Calculated properties

[PBE+D3(BJ)] TaWSSe3 [P3m1], point defect V(W) (q = 0), 24-atom cell, from the pure elements: energy of formation = 5.2 eV
[MACE-MPA-0 (machine-learned potential)] Fe2SeTe [Pmmn], (100) surface, 3.9 Å film: surface energy γ = 0.1 J/m²
[PET-MAD-S 1.6 (machine-learned potential)] TaSiC2 [P6_3mc], point defect V(C) (q = 0) (next to 1 Si and 3 Ta), 32-atom cell, from the pure elements: energy of formation = 1.4 eV
[PBEsol] Ga2AlPSb2 [P3m1], point defect V(Al) (q = 0), 24-atom cell, from the pure elements (remark: doubtful: it includes the strain energy of another functional's geometry): energy of formation = 2.6 eV
[PET-OMat-S (machine-learned potential)] TaNbW2Te8 [Pm] (remark: doubtful: it relaxed to a cell whose proportions differ from the given one's by over 8%): highest Gamma-point phonon wavenumber of the calculated cell = 238.5 cm⁻¹
[PBE] B2 TiCo(1 1 0) surface, 8.4 Å film: magnetic moment per atom = 0.1 μB per atom
[PBEsol] InBi [F-43m], (110) surface, 9.5 Å film: IP = 4.2 eV
[PBEsol] SiGe7 [Cm], neutral Si vacancy, 32-atom cell: D(E) averaged from about 0.4 eV below to about 0.4 eV above EF = 0.150 states/eV per atom
[r²SCAN+D4] BaMg2N2 [P2/m]: theoretical band gap Eg = 0.0 eV
[PBE] ScAl3N4(0 1 0) surface [Cm], 8.1 Å film: IP = 4.9 eV
[LDA] Sn3Si2Ge11 [Pm]: formation energy referenced to the Pm phases of Sn5Ge11 and Si5Ge11 = 13.38 meV atom⁻¹
[PBEsol] PbGeSSe(1 0 0) surface [Pmn2_1], 8.1 Å film: electron affinity = 3.8 eV
[PBEsol] NbW2Mo3(0 1 0) surface [Amm2], 4.5 Å film: WF = 4.3 eV
[PBE] In6PAs4Sb [Pm], neutral In vacancy (next to 2 As and 2 P), 24-atom cell, from the pure elements (remark: doubtful): energy of formation = 3.4 eV
[PET-OMAD-S (machine-learned potential)] Ga3AlAs3Sb [P3m1]: bulk modulus B0 = 59 GPa
[MACE-MPA-0 (machine-learned potential)] GaSe(11-20) surface [P6_3/mmc], 7.7 Å film (remark: doubtful: the cells may differ in a second way, such as a distortion that only some of them made, so their differences needn't come from the stated change): surface energy γ = 0.0 J/m²
[PBEsol] Pb5S3Se2 [R-3m]: formation energy per atom = -0.5 eV atom⁻¹
[LDA] CsHClF [Ima2], (010) surface, 3.4 Å film: electron affinity = 1.7 eV
[PBE] HfMoN2(11-20) surface [P-6m2], 4.4 Å film: electron affinity = 3.4 eV
[PET-OMAD-S (machine-learned potential)] orthorhombic PtSi(0 1 0) surface, 3.6 Å film: surface energy γ = 1.4 J/m²
[r²SCAN+rVV10] Nb3Te4(0001) surface [P6_3/m], 9.0 Å film (remark: doubtful: it includes the strain energy of another functional's geometry): surface energy γ = 1.1 J/m²
[r2SCAN] orthorhombic FeB4(0 1 0) surface, 7.9 Å film: theoretical band gap Eg = 0.0 eV; vs experiment: bulk FeB4 (Pnnm): band gap = 0 eV (a metal, no gap)
[PBE0@PBE] MgZnTe2(11-20) surface [P3m1], 11.2 Å film: electron affinity = 3.0 eV
[AM05] alpha-Ga2O3 [R-3c], Si substituting for Ga, 1 in 16 (remark: doubtful: it includes the strain energy of another functional's geometry): ΔE_sub = -0.3 eV
[PBEsol] SiC(10-10) surface [P6_3/mmc], 7.4 Å film: WF = 6.1 eV; vs experiment: SiC (4H, P63mc): work function = 4.5 eV
[MACE-MPA-0+D3(BJ) (machine-learned potential)] SrPbZrTiO6 [Pmm2]: highest Gamma-point phonon wavenumber of the calculated cell = 759.6 cm⁻¹
[r2SCAN] Ta2NbC3 [P-3m1], point defect V(C) (q = 0) (next to 3 Nb and 3 Ta), 24-atom cell: average outward breathing displacement of the defect's nearest neighbours = 0.036 Å, greatest distance moved by any host atom = 0.042 Å
[r2SCAN] pyrite-type PtSb2 [Pa-3], neutral Pt vacancy, 24-atom cell: average outward breathing displacement of the defect's nearest neighbours = -0.087 Å, greatest distance moved by any host atom = 0.117 Å
[WC] GaB2Al3As6 [P31m]: theoretical band gap Eg = 0.5 eV
[LDA] HfSnO4 [Cmmm], (100) surface, 6.8 Å film: IP = 8.0 eV
[PBEsol] rock-salt SrO [Fm-3m], point defect Cd(Sr), 1 in 16: length of lattice vector a = 5.107 Å, avg. dopant–NN distance (6 neighbors) = 2.521 Å, relative change in mean atomic volume = -1.540 %
[PBEsol] SrNi2Ge2(1 0 0) surface [I4/mmm], 12.4 Å film: mean nearest-neighbour distance = 2.483 Å, z_max − z_min of the slab's atomic positions = 10.62 Å, shortest interatomic distance d_min = 2.277 Å